Simulation summary

* monoclinic SnGeSi (space group #8): r²SCAN atomic volume 25.5 A^3/atom
* monoclinic RuRh (space group #5), (100) surface plane, 9.1 Å film: r²SCAN density of states within about 0.2 eV of the Fermi energy 1.177 states/eV per atom
* Co3GaSnS2 (space group R-3m), Al substituting for Ga, 1 in 4: GGA-PBEsol substitution energy E_sub -0.35 eV
* millerite (NiS) (space group #160): GGA-PBEsol atomic volume 13.2 A^3/atom [measured: volume = 13.96 Å³/atom (diffraction)]